HoNiSi2 (Immm)
functional: r2SCAN
V/N: 15.9 Å³ per atom

K4Mo2O7(O2) (P1)
functional: HSE06
E_f: -1.91 eV atom⁻¹

GeIr2Ni3SbZn4 (P3m1)
functional: r2SCAN
bulk modulus B0: 136 GPa

ClNSr2 (R-3m)
functional: r2SCAN+rVV10
V/N: 22.7 Å³ per atom
expt.: volume 22.81 Å³/atom (diffraction)

La2Th (R-3m), spin polarisation off
functional: r2SCAN+rVV10
density: 8.15 g/cm³
E_coh per atom: 4.93 eV atom⁻¹
DOS at the Fermi level: 1.127 per eV per atom

HgTiO3 (C2/c)
functional: r2SCAN
density: 7.20 g/cm³
E_coh per atom: 4.83 eV atom⁻¹

Al3B4Mo4 (Immm)
functional: r2SCAN
total magnetic moment per atom: 0.00 μB per atom

chalcopyrite InLiSe2
functional: HSE06
theoretical VBM–CBM gap: 2.57 eV
expt.: InLiSe2 (Pna21): band gap 2.83 eV (298 K)

α-La2O9W2
functional: HSE06
theoretical VBM–CBM gap: 4.51 eV

Hf2N2Ta (P4/nmm)
functional: r2SCAN
density: 14.39 g/cm³
ΔE vs. competing phases: 17 meV per atom
E_coh per atom: 7.57 eV atom⁻¹
DOS at the Fermi level: 0.32 per eV per atom

Ru3Sb2Ti2 (R3m)
functional: r2SCAN
total magnetic moment per atom: 0.00 μB per atom

Be4GeN8Si3 (P1)
functional: r2SCAN, without spin-orbit coupling, over all directions
effective mass of electrons: 0.66 m0

C7Hf7O2Sr2 (I4/mmm)
functional: r2SCAN
V/N: 13.5 Å³ per atom

Au4CuF47P8Sb4 (P1)
functional: HSE06+D3
E_f: -2.23 eV atom⁻¹

Ca7Ag16CdTe16 (P2/m)
functional: HSEsol
E_f: -0.75 eV atom⁻¹

AlAs4B2FeO16 (I-4)
functional: r2SCAN+U
V/N: 13.8 Å³ per atom

BInTi (P-6m2), (0001) face
functional: PBEsol
surface energy: 0.51 J m⁻²

cation-ordered orthorhombic N2TiZn, (120) face
functional: r2SCAN
surface energy: 1.75 J m⁻²

C4Cl2Sc2Zr3 (P-3m1)
functional: r2SCAN
E_f: -1.36 eV atom⁻¹

YGaSn2 (Cmcm), (041) surface
functional: r2SCAN
work function: 3.38 eV

MoNO7Si7Sr24 (P1)
functional: r2SCAN+rVV10
V/N: 25.7 Å³ per atom

CuIn11O48W12 (P1)
functional: HSE06
density: 8.32 g/cm³
ΔE vs. competing phases: 86 meV per atom

AlC3Cr2Ti2 MAX phase
functional: r2SCAN
density: 4.96 g/cm³
ΔE vs. competing phases: -2 meV per atom
DOS at the Fermi level: 0.20 per eV per atom

BiSn2Sr (R-3m), (0001) face
functional: r2SCAN+rVV10
work function: 3.81 eV

CuHgLi3S8SiSnZn (P1), (110) face
functional: r2SCAN
surface energy: 0.31 J m⁻²

Al6Be2O11 (C2/c)
functional: r2SCAN
V/N: 8.3 Å³ per atom

AcClS (Pnma)
functional: r2SCAN+rVV10
rigidity modulus: 23 GPa
Young's modulus: 62 GPa

YRh3 (R-3m)
functional: r2SCAN
E_f: -0.59 eV atom⁻¹

KZn6S6Cl (Pmn21)
functional: r2SCAN+rVV10
density: 3.69 g/cm³
ΔE vs. competing phases: 56 meV per atom
E_coh per atom: 3.29 eV atom⁻¹

CsSc2OTeSe (P4mm)
functional: r2SCAN
V/N: 26.1 Å³ per atom

In4Mg3 (R-3)
functional: r2SCAN+rVV10
E_f: -0.07 eV atom⁻¹

AsGdGe39S7Se32 (P1)
functional: r2SCAN
remark: the magnetic order is undecided
largest atomic magnetic moment: 6.99 μ_B
saturation magnetisation μ_0M_s: 0.04 T
energy of the lowest non-ferromagnetic order relative to the ferromagnetic state: 0.0 meV per magnetic atom